| crystal | space group | functional | bulk modulus [GPa] | experimental value |
|---|---|---|---|---|
| Pb$_{2}$Te$_{3}$ | C2/c, no. 15 | r²SCAN+rVV10 | 31 | - |
| NiSmSi$_{3}$ | I4mm, no. 107 | r²SCAN | 122 | - |
| Zn$_{2}$SiSe$_{4}$ | I$\bar{4}$2m, no. 121 | r²SCAN | 43 | - |
| β-ytterbium pyrosilicate | - | r²SCAN | 156 | bulk modulus = 141 GPa |
| PtNiLa$_{3}$ | R3, no. 146 | r²SCAN | 53 | - |
| CsSmZnTe3 | Cmcm | r²SCAN+rVV10 | 22 | - |
| AuCu3-type YIn3 | Pm-3m | r²SCAN+rVV10 | 64 | - |
| TlRe6Se8Cl3 | P-1 | r²SCAN+rVV10 | 33 | - |
| Nb$_{2}$InS$_{4}$ | Imm2, no. 44 | r²SCAN+rVV10 | 50 | - |
| Mo$_{3}$B$_{4}$ | Immm, no. 71 | r²SCAN | 322 | - |
| TiSeS | P2$_{1}$/m, no. 11 | r²SCAN+D4 | 34 | - |
| NbTi$_{4}$C$_{4}$ | C2/m, no. 12 | r²SCAN | 217 | - |
| LiKS | P6$_{3}$/mmc, no. 194 | r²SCAN | 30 | - |
| Pd2Al5 | C2/c | r²SCAN | 124 | - |
| Cu$_{4}$HfY$_{2}$Ge$_{4}$ | Immm, no. 71 | r²SCAN | 119 | - |
| InZnFe$_{6}$N$_{2}$ | Fm$\bar{3}$m, no. 225 | PBEsol | 207 | - |
| Th2OsI | R-3m | r²SCAN+rVV10 | 60 | - |
| TaUC$_{2}$ | I4$_{1}$/amd, no. 141 | r²SCAN+rVV10 | 270 | - |
| TaInMg$_{2}$O$_{6}$ | R3, no. 146 | r²SCAN+rVV10 | 173 | - |
| ordered Hg$_{0.25}$Cd$_{0.75}$Te | P$\bar{4}$3m, no. 215 | r²SCAN+rVV10 | 43 | - |
| Y$_{2}$Se$_{3}$ (diyttrium triselenide) | R$\bar{3}$m, no. 166 | r²SCAN+D4 | 28 | - |
| Zr$_{10}$C$_{9}$ | C2/c, no. 15 | r²SCAN | 207 | - |
| ScSbTe$_{3}$ | P2$_{1}$/m, no. 11 | r²SCAN+rVV10 | 28 | - |
| CuKTe | P6$_{3}$/mmc, no. 194 | r²SCAN+rVV10 | 35 | - |